Simulation summary

At the SevenNet-l3i5 (machine-learned potential) level, hexagonal titanium(II) selenide (TiSe) (P63/mmc, no. 194) (+2.4% (0001) biaxial strain) shows a softest optical mode frequency at q = 0 (negative if unstable) of 152.7 1/cm.
According to DFT-PBE, trigonal Fe5Mn (P-3m1, no. 164) has a near-Fermi-level density of states (DOS, window half-width ≈ 0.2 eV) of 1.480 states/eV per atom, a near-EF spin polarization of 10.62 % and a largest on-site spin moment of 1.210 μB.
According to DFT-PBEsol, GeSi9 (R3m) (-0.8% uniaxial strain along [0001]) has a length of lattice vector a of 3.865 angstrom, a length of lattice vector c of 46.85 angstrom, a density of 2.675 g/cm³, an average nearest-neighbor distance ⟨dNN⟩ of 2.347 angstrom, a shortest Ge–neighbor distance in the first coordination shell of 2.374 angstrom and a maximum distance from Ge to its first-shell neighbors of 2.389 angstrom.
At the DFT-PBEsol level, copper (Cu) shows a near-Fermi-level density of states (DOS, window half-width ≈ 0.2 eV) of 0.297 states/eV per atom, a Fermi-surface average of vF of 10.96 10⁵ m/s, an arithmetic mean of the Voigt and Reuss shear moduli of 58.55 GPa, an E_VRH of 157.0 GPa, an elastic modulus C11 of 204.3 GPa and an elastic modulus C12 of 144.5 GPa. Measurements on it find a shear modulus of 48 GPa (bulk), a Young's modulus of 117 GPa (bulk material), a C11 of 168 GPa (fcc, single crystal) and a C12 of 121.4 GPa (fcc).
According to DFT-r2SCAN, monoclinic BN3ScY (Pm, no. 6) has a mean first-shell distance at the B site of 2.074 angstrom.
At the DFT-PBEsol level, BaPbSi2O6 (Amm2) shows an atomic volume of 13.8 A^3/atom. Experiment gives BaPbSi2O6 (Cmcm) a volume of 15.51 Å³/atom (296 K, diffraction).
According to DFT-HSE06, monoclinic GeHfO8Ti2 (Pm, no. 6) has a computed minimum direct energy gap of 5.244 eV.
According to PET-OMAD-S (machine-learned potential), hexagonal lithium chloride (LiCl) (P63/mmc, no. 194) has an atomic volume of 16.2 A^3/atom. When LiCl (Fm-3m) is measured, the volume is 17.00 Å³/atom (diffraction).
According to GW (G0W0 from PBE), orthorhombic aluminium tantalate (AlTaO4) (Cmmm, no. 65) (at 9 GPa) has a computed minimum direct energy gap of 3.561 eV.
At the PET-OMAD-S+D3(BJ) (machine-learned potential) level, Hg2ZnTe3 (Imm2) shows an E_f of -0.13 eV atom⁻¹.
According to DFT-PBEsol, Hg4Zn4S3Te5 (P3m1) (+3.6% uniaxial strain along [1-100]) has a computed band gap Eg of 0.00 eV.
At the DFT-PBE level, Cu3NbSe3S (R3m) shows a directionally averaged hole effective mass (harmonic mean) of 0.642 m0.